Computed values

According to GGA-PBE, NiSi (Pmmn) has a density of 6.160 g/cm³, a mean distance to the nearest neighbour of 2.355 Å, a lattice constant a of 3.019 Å, a lattice constant b of 3.285 Å, a lattice constant c of 4.717 Å and a shortest distance from Ni to another atom of 2.355 Å. Experiment gives NiSi (Pmmn) a = 3.021 Å (synchrotron powder XRD, on the paper's own axes). Experiment gives NiSi (Pnma) a density of 5.93 g/cm³.
At the DFT-LDA level, GeScSbTe4 (R3m, rhombohedral) (+1.6% (0001) biaxial strain, out-of-plane dimension fixed) shows an energy relative to the unstrained cell of 4.533 meV/atom and a mean in-plane stress, positive in tension of 1.590 GPa.
At the GGA-PBEsol level, NbMoO5 (Amm2) (-1.5% biaxial strain in the (001) plane) shows a density of states within about 0.2 eV of the Fermi level of 0.310 states/eV per atom, a spin polarisation near the Fermi level of -4.46 %, an energy relative to the unstrained cell of 7.743 meV/atom and a mean in-plane stress, positive in tension of -6.235 GPa.
At the GGA-PBE level, W2SeTe3 (P3m1, trigonal) shows a theoretical band gap of 0.7 eV.